SnGeO4 [P21/c] by MACE-MPA-0+D3(BJ) (machine-learned potential) => energy of formation -1.77 eV per atom
tetragonal FePdPb4 [I422] by SevenNet-0 (machine-learned potential) => energy of formation 0.07 eV per atom
(010)-oriented orthorhombic CoNiB2 surface [Amm2], 4.3 Å thin film by DFT-PBEsol => surface energy 3.25 J/m²
trigonal SnGe2Si9 [P31m] by DFT-PBEsol => energy of formation 0.06 eV per atom
M'-YTaO4 [P2/c], substitutional W impurity at the Ta site (W_Ta), 1 out of 4 by DFT-PBE => net spin moment of the cell 1 μB, largest spin moment on one atom 0.866 μB
monoclinic Al3InPAs3 [Pm], neutral native P interstitial (P_i), 32 atoms per supercell, pure elements as reference by DFT-PBE (remark: doubtful: it includes the strain energy of another functional's geometry) => defect formation energy 2.72 eV
(110)-oriented tetragonal NaScHgCd surface [P4mm], 7.4 Å thin film by revPBE => calculated band gap 0.00 eV
(10-11)-oriented hexagonal LaAu2 surface [P6/mmm], 10.8 Å thin film by DFT-PBEsol => work function 3.28 eV
CdI2-type MnI2, two-dimensional crystal, 1-layer by DFT (LDA) (remark: not the ground state) => electron affinity 4.75 eV
CdCl2 [R-3m], sheet, 4 layers by PBEsol+D3 => calculated band gap 3.52 eV [expt.: bulk CdCl2 (R-3m): band gap = 6.4 eV (single crystal, near-normal-incidence reflectance)]
MnPt3, (111) slab, ~9 Å thick, outermost Mn replaced by Ta by DFT-PBEsol => spin polarisation near the Fermi level 30.85 %, largest spin moment on one atom 3.771 μB
(100)-oriented orthorhombic TaMo2 surface [Fmmm], 4.8 Å thin film by EAM (force field) => surface energy 2.47 J/m²
PbGeS2, two-dimensional crystal by DFT (LDA) => ionization potential 4.47 eV
monoclinic AlInGa2Sb3As [Pm] by DFT-r2SCAN => energy of formation -0.24 eV per atom
monoclinic Ga6P3SbAs2 [C2] by DFT-PBE => volume 23.2 Å³ per atom
LiBGeO4 [I-4], (100) surface, 4.5 Å film by DFT-PBEsol => ionization potential 7.20 eV
monoclinic YAlTaNbO8 [P2] by DFT-PBEsol => hole mass (harmonic mean over directions) 1.847 m_e
(11-20)-oriented wurtzite InSb surface [P63mc], 4.6 Å thin film by DFT (LDA) => calculated band gap 1.30 eV [expt.: bulk InSb (sphalerite, F-43m): band gap = 0.18 eV (at Γ)]
Pb5S3Se2 [Immm], (010) surface, 9.2 Å film by PW91 => ionization potential 4.52 eV
ε-Cu3Sn [Pmmn], (100) surface, 6.3 Å film by PBE+D3 => density of states within about 0.2 eV of the Fermi level 0.368 states/eV per atom
(11-20)-oriented trigonal NaCuCl2 surface [P3m1], 6.1 Å thin film by DFT-HSE06 => electron affinity 2.23 eV
monoclinic SiC3O8 [C2] by DFT-r2SCAN => volume 8.6 Å³ per atom
CoTa3S6 [P6322] by RPBE => density of states within about 0.4 eV of the Fermi level 0.461 states/eV per atom
trigonal MgZn3S2Se2 [P3m1] by DFT-PBE => lattice constant a 3.986 Å, lattice constant c 13.15 Å
Mg2ZnCl6, substitutional Br impurity at the Cl site (Br_Cl) (next to 1 Mg and 2 Zn) in a sheet, 1 out of 18 by DFT-PBE => substitution energy 0.37 eV
hexagonal TaWMo2Se8 [P-6m2], substitutional Sb impurity at the Mo site (Sb_Mo), 25% Sb doping by optB88-vdW => density of states within about 0.4 eV of the Fermi level 0.275 states/eV per atom
(11-20)-oriented hexagonal MnMoN2 surface [P63/mmc], 4.2 Å thin film by DFT-PBE => net moment 0.41 μB per atom
(110)-oriented orthorhombic HfSi2C3 surface [Cmc21], 14.9 Å thin film by DFT-r2SCAN => mean distance to the nearest neighbour 1.902 Å, distance between the film's outermost nuclei 13.39 Å, shortest distance between two atoms 1.777 Å
rhombohedral Sc2InAl2N5 [R-3m], neutral In vacancy (V_In), 40 atoms/cell by DFT-PBEsol (remark: doubtful) => net spin moment of the cell 1.068 μB
Cu2GaAl2 [P3m1] by DFT-PBEsol => energy of formation -0.14 eV per atom
ThNi, (100) film, about 14 Å thick, with Hf for the outermost Th by DFT-PBEsol => mean distance to the nearest neighbour 2.660 Å, height between the outermost atoms 12.02 Å, distance from a replaced site to the nearest atom of the rest of the film 2.509 Å
Ir2NiSi6 [Immm], (100) surface, 3.9 Å film by RPBE => work function 4.53 eV